BEEF-vdW gives lithium molybdate (Li2MoO4) (R-3, #148) a longitudinal speed of sound of 4.91 km/s, a transverse speed of sound of 2.58 km/s and a Debye temperature of 353 K.

r2SCANh gives orthorhombic perovskite OsNaO3 an elastic constant C33 of 280 GPa, an elastic constant C44 of 77.1 GPa and an elastic constant C66 of 83.1 GPa.

r2SCAN+D3 predicts that Ag (Fm-3m) has a volume of 16.9 Å³ per atom. In experiments on Ag (Fm-3m), the volume is 16.87 Å³/atom (diffraction).

r2SCAN+rVV10 predicts that Sb5O7I (P2_1/c, #14) has a formation energy of -1.35 eV per atom.

r2SCANh predicts that Au2Sc (I4/mmm, #139) has a volume of 18.2 Å³ per atom.

r2SCAN0 predicts that lanthanum oxybromide (LaOBr) (P4/nmm, #129) (r2SCAN-optimized structure) has a calculated band gap of 6.37 eV. In the lab, it shows an optical gap of 5.35 eV (powder, diffuse reflectance edge).

GLLB-SC gives MoAg2I4O14 (C2/c, #15) (r2SCAN-optimized structure) a calculated least direct gap of 3.63 eV.

r2SCAN gives manganese germanium diphosphide chalcopyrite a formation energy of -0.27 eV per atom.

r2SCAN gives Cs2AgInCl6 double perovskite (Fm-3m) a formation energy of -1.68 eV per atom.

vdW-DF2 predicts that trirutile nickel tantalate (remark: in its own antiferromagnetic order) has a magnetic moment of 0.00 μB per atom.

rev-vdW-DF2 predicts that copper sulfate (CuSO4) (Pnma, #62) has a formation energy of -1.11 eV per atom. Measurements on CuSO4 (Pnma) find a formation enthalpy of -184.36 kcal/mol (chalcocyanite).

HSEsol predicts that Ba2CuTeO6 (C2/m) (remark: in its own antiferromagnetic order) has a magnetic moment of 0.00 μB per atom.